Computed values

Calculations on hexagonal zinc sulfide (uniaxial strain ∥ [0001]: +0.75%) with GW (G0W0@PBEsol) yield a calculated bandgap energy of 3.35 eV. As measured, unstrained ZnS (2H, P63mc) has a band gap of 3.91 eV (2 K, gap at Gamma).

Calculations on anatase titanium dioxide (uniaxial strain ∥ [110]: -2%) with PBEsol yield a V/N of 11.3 Å³ per atom. Measurements on unstrained TiO2 (I41/amd) find a volume of 11.37 Å³/atom (298 K, diffraction).

Calculations on VNb2GeSi5 (I4mm) (at 6 GPa) with PBE yield a N(E) within ~0.2 eV of E_F of 0.339 states/eV per atom.

With PET-OMat-S (machine-learned potential), we obtain for TaMoN2 (Imm2) a formation energy per atom of -0.84 eV/atom.

With WC, we obtain for Ni4MnAl3 (Im-3m) a magnetic moment of 0.49 μ_B/atom.

Calculations on Ga3PSb2 (Imm2) with r²SCAN+rVV10 yield a V/N of 25.4 Å³ per atom.

Calculations on rock-salt calcium selenide (Fm-3m) with PBE+SOC yield a V/N of 26.6 Å³ per atom.

Calculations on CaPt5 (P6/mmm) with PBEsol yield a density of 15.78 g/cm^3, an avg. NN distance r_NN of 2.730 angstrom, a cell parameter a of 5.313 angstrom, a c-axis lattice parameter of 4.372 angstrom and a mean distance d_avg of the 18 nearest atoms from the Ca site of 3.316 angstrom. When it is measured, a = 5.322, c = 4.368 Å (Cu5Ca type).

With MACE-MPA-0 (machine-learned potential), we obtain for SiGe (P63/mmc) a VRH shear modulus G of 21.51 GPa, an E_VRH of 59.01 GPa and a relative energy vs. the Pmna polymorph of 348.1 meV atom⁻¹.

Calculations on Na3As (Fm-3m) (-1.5% uniaxial strain along [110], other dimensions held) with GW (G0W0@PBE) yield a calculated minimum direct band gap of 0.760 eV.

With PBEsol, we obtain for Be2RuPt (P4/mmm) (shear strain of +2.4% between the [100] and [001] directions) (remark: without LO-TO splitting) a highest phonon wavenumber at q = 0 (without LO–TO splitting) of 512 cm^-1.

Calculations on HgZnSe2 (P3m1) with PET-OMat-S (machine-learned potential) yield a V/N of 27.1 Å³ per atom.